compound, symmetry, case, method, remark, top optical phonon [cm⁻¹], experiment
AlYIn2N4, I-4, -, MACE-MPA-0 (machine-learned potential), without LO-TO splitting, 610, -
SnZr2HfO8, P-4m2, -, MACE-MPA-0 (machine-learned potential), without LO-TO splitting, 640, -
WSe2, -, "free-standing 2D crystal, in-plane strain: -0.5%, biaxial", DFT (r2SCAN), without LO-TO splitting, 309, -
Ga2Th, I41/amd, -, DFT (PBEsol), without LO-TO splitting, 269, -
GaCuSi, F-43m, -, PET-OMat-S (machine-learned potential), without LO-TO splitting, 270, -
alpha-AlCuCl4, -, -, PET-OMat-S (machine-learned potential), without LO-TO splitting, 493, -
ZnAu3, Pm-3m, -, DFT (PBE), without LO-TO splitting, 147, -
SnPbSeTe, R3m, -, SevenNet-l3i5 (machine-learned potential), without LO-TO splitting, 123, -
ordered W0.5Mo0.5S2, -, "free-standing 2D crystal, ε_xx = +3.2%, other strain components zero, x ∥ shortest lattice vector", Stillinger-Weber (force field), without LO-TO splitting, 498, -
spinel CdY2S4, Fd-3m, +1.5% (001) biaxial strain, DFT (r2SCAN), without LO-TO splitting, 330, -
GaInYAs3, C2/m, -, PET-OMat-S (machine-learned potential), without LO-TO splitting, 199, -
NbWGe2Si2, Amm2, -, PET-OMAD-S (machine-learned potential), without LO-TO splitting, 327, -
Ga2Ag3Fe3, Pmmm, -, MACE-MPA-0 (machine-learned potential), without LO-TO splitting, 223, -
WC-type NbN, -, +0.5% (0001) biaxial strain, PET-MAD-S 1.6 (machine-learned potential), without LO-TO splitting, 509, -
CuTi, P4/nmm, -, EAM (force field), without LO-TO splitting, 267, -
Cd2GaTaP4, Pmm2, -, DFT (PBEsol), without LO-TO splitting, 397, -
MgI2, -, "free-standing 2D crystal, uniaxially strained in-plane by +1.6%, normal to a shortest lattice vector", MS2, without LO-TO splitting, 285, -
ordered Ga0.5Al0.5P, P-4m2, -, PBE+D3(BJ), without LO-TO splitting, 440, -
rhombohedral TiBaO3, -, -2% (0001) biaxial strain, DFT (PBE), without LO-TO splitting, 549, "unstrained TiBaO3 (R3m): highest zone-centre phonon 522 cm⁻¹ (single crystal, Raman scattering)"
ordered In0.75Ga0.25As, R3m, +1.6% (0001) biaxial strain, DFT (r2SCAN), without LO-TO splitting, 250, -
NiIr2PtSi4, Pm, -, PET-OMat-S (machine-learned potential), without LO-TO splitting, 434, -
ordered Sn0.5Ge0.5O2, Cmmm, +0.5% [100] uniaxial strain, DFT (PBE), without LO-TO splitting, 740, -
Al2NP, P3m1, -, PET-OMat-S (machine-learned potential), without LO-TO splitting, 625, -
zinc-blende HgSe, -, -, DFT (r2SCAN), without LO-TO splitting, 116, "highest zone-centre phonon 133 cm⁻¹ (90 K, Raman scattering)"